r2SCAN gives LiSr2AgB2S6 (P21/c) an enthalpy of formation of -1.24 eV per atom. r2SCAN gives TiTa6MnFe8Sb8 (F-43m) an enthalpy of formation of -0.16 eV per atom. r²SCAN+D4 gives mercurous oxide (P3121) an enthalpy of formation of -0.28 eV per atom. PBEsol gives Li4C4As (P21/m) an enthalpy of formation of -0.28 eV per atom. r²SCAN+U predicts that tripotassium vanadate (Pnma) has an enthalpy of formation of -2.32 eV per atom. PBEsol gives Zn3BeB6O13 (R3m) an enthalpy of formation of -2.29 eV per atom. r2SCAN predicts that beta-dimolybdenum nitride has an enthalpy of formation of -0.32 eV per atom. In experiments on it, the formation enthalpy is -81.89 kJ/mol (powder, 298 K, combustion calorimetry). r2SCAN predicts that spinel V3O4 has an enthalpy of formation of -2.55 eV per atom. r²SCAN+rVV10 predicts that Cs4HgCdSn2 (C2/m) has an enthalpy of formation of -0.33 eV per atom. HSE06 predicts that Al7BN8 (Cm) has an enthalpy of formation of -1.35 eV per atom. r²SCAN+rVV10 gives MgGa2Te4 (P-42m) an enthalpy of formation of -0.55 eV per atom. r2SCAN predicts that NbTcSi (P-62m) has an enthalpy of formation of -0.68 eV per atom. r2SCAN gives LiNd2O3 (Pmmn) an enthalpy of formation of -2.88 eV per atom. r²SCAN+rVV10 gives RuAsSe (P-1) an enthalpy of formation of -0.53 eV per atom. HSE06 gives CdZnSe2 (P-4m2) an enthalpy of formation of -0.80 eV per atom. r2SCAN gives DyNiSi (Pnma) an enthalpy of formation of -0.85 eV per atom.